DFT results

Task: estimate the r²SCAN result for NbMoNiAl (space group F-43m, No. 216).
Answer: volume 15 Å³/atom

Task: estimate the r²SCAN result for FeIr2Rh (space group I-4m2) (at 4 GPa).
Answer: computed band gap 0.0 eV

Task: estimate the TM result for Rb2ZnGeS4 (space group I-42m).
Answer: computed smallest direct gap 3.107 eV

Q: What does MACE-MPA-0 (machine-learned potential) give for In5GaP5As (space group P3m1)?
A: The formation energy is -0.2 eV/atom.

Task: estimate the LAK result for Ag2Cu3Zn (space group P4/mmm, No. 123).
Answer: density of states within about 0.2 eV of the Fermi level 0.279 states/eV per atom

Task: estimate the rSCAN result for TiIrRhIn (space group I-4m2, No. 119).
Answer: volume 16 Å³/atom

Task: estimate the PBEsol result for Ag2B2SeTe3 (space group C2, No. 5) (+3% biaxial strain parallel to (001)) (remark: without LO-TO splitting).
Answer: highest zone-center phonon 530 cm-1

Q: What does PBEsol give for GdZn2Al2 (space group I4/mmm, No. 139)?
A: The density is 6.289 g/cm³, the mean distance to the nearest neighbour is 2.591 Å, the lattice constant a is 4.079 Å, the lattice constant c is 10.85 Å and the mean distance from the Gd site to its 16 nearest neighbours is 3.256 Å.

Q: What does r2SCAN+D3(BJ) give for TiPt2S3Se3 (space group P3m1, No. 156)?
A: The density of states within about 0.2 eV of the Fermi level is 0.098 states/eV per atom.

Q: What does r²SCAN give for Cu2CdSiSeTe3 (space group Cm)?
A: The lowest optical phonon at the zone centre (negative if imaginary) is 45.14 cm⁻¹.

Task: estimate the HSE06@PBE result for potassium sulfide (K2S) (space group Fm-3m, No. 225) (under uniaxial strain of +3% in the [111] direction).
Answer: computed smallest direct gap 3.492 eV

Q: What does PET-OMat-S (machine-learned potential) give for HfZrTi2Ni4Ge4 (space group Pm)?
A: The shear modulus (Hill average) is 79.50 GPa, the Young's modulus (Hill average) is 199.8 GPa, the highest zone-centre vibration of the computed cell is 279.5 cm⁻¹, the energy of mixing from HfTiNi2Ge2 and ZrTiNi2Ge2 in the R3m structure is 0.226 meV/atom, the Poisson's ratio (Hill average) is 0.256 and the longitudinal speed of sound in a polycrystal is 5.609 km/s.

Q: What does PBEsol give for Ba2ScO3F (space group P4/nmm, No. 129) (under uniaxial strain of -0.8% in the [001] direction)?
A: The lowest optical phonon at the zone centre (negative if imaginary) is 44.90 cm⁻¹.

Task: estimate the HSE12s result for ZrVWSi6 (space group Fmm2, No. 42).
Answer: density of states within about 0.2 eV of the Fermi level 0.202 states/eV per atom

Task: estimate the r²SCAN result for Sr2NbO4 (space group I4/mmm) (-1% uniaxial strain along [110]).
Answer: density of states within about 0.2 eV of the Fermi level 0.415 states/eV per atom, energy relative to the unstrained cell 0.593 meV/atom and uniaxial stress, positive in tension -1.382 GPa

Q: What does r²SCAN give for CsKPdCl4 (space group Pmmm, No. 47)?
A: The volume is 33 Å³/atom.

Task: estimate the WC result for Pb2CdSn2S5 (space group R-3m, No. 166) (-1.5% biaxial strain parallel to (0001)).
Answer: volume 24 Å³/atom

Task: estimate the PBEsol result for Sc4Sb2AsTe (space group Cmmm, No. 65).
Answer: density 5.582 g/cm³, mean distance to the nearest neighbour 2.794 Å, lattice constant a 8.105 Å, lattice constant b 11.43 Å, lattice constant c 4.021 Å and mean distance from the Sb site to its 6 nearest neighbours 2.859 Å

Q: What does LDA give for Pb2SiGe3 (space group P3m1, No. 156)?
A: The volume is 27 Å³/atom.

Task: estimate the PBEsol result for pyrite-type magnesium peroxide (-1.5% biaxial strain in (001), no Poisson relaxation).
Answer: lowest optical phonon at the zone centre (negative if imaginary) 215.5 cm⁻¹, mean electronic relative permittivity 3.023 and long-wavelength refractive index (mean over directions) 1.739

Q: What does r²SCAN give for NiAs-type IrSb (under uniaxial strain of +1.2% in the [1-100] direction)?
A: The lowest optical phonon at the zone centre (negative if imaginary) is 41.09 cm⁻¹.

Task: estimate the PET-MAD-S 1.6 (machine-learned potential) result for Ga3Al3B2As8 (space group R3m, No. 160).
Answer: shear modulus (Hill average) 49.47 GPa, Young's modulus (Hill average) 122.2 GPa, elastic constant C11 143.3 GPa, elastic constant C12 43.67 GPa, elastic constant C13 35.06 GPa and elastic constant C33 177.9 GPa

Task: estimate the PBEsol result for BeHgMgSe3 (space group Imm2, No. 44).
Answer: formation energy -0.7 eV/atom

Task: estimate the HSE06 result for LiAuMoO4 (space group I-4, No. 82).
Answer: computed band gap 2.9 eV

Task: estimate the PBEsol result for TiIrFeGe (space group I-4m2, No. 119).
Answer: formation energy -0.6 eV/atom

As measured, BaMgC2O6 (R32) has a volume of 12.19 Å³/atom (diffraction).
Q: What does HISS give for BaMgC2O6 (space group R-3)?
A: The volume is 12 Å³/atom.

Task: estimate the r2SCAN+D4 result for SrCa2Ga4 (space group Immm, No. 71) (+3.6% biaxial strain parallel to (001)).
Answer: volume 27 Å³/atom

Task: estimate the r²SCAN result for Cu2BiAlOSe3 (space group P1, No. 1).
Answer: formation energy -0.7 eV/atom

Task: estimate the mBEEF result for CdInAlO4 (space group Imma, No. 74).
Answer: computed smallest direct gap 2.207 eV

Task: estimate the PET-OMAD-S (machine-learned potential) result for NiGe (space group P213) (remark: without LO-TO splitting).
Answer: highest zone-center phonon 249 cm-1

Q: What does OFR2 give for Mg2Hg3S5 (space group R-3m, No. 166)?
A: The volume is 19 Å³/atom.

Task: estimate the MS2 result for Ba4MnZn3Ge4 (space group I-42m).
Answer: density of states within about 0.4 eV of the Fermi level 0.242 states/eV per atom, spin polarisation near the Fermi level 6.14 % and largest spin moment on one atom 3.967 μB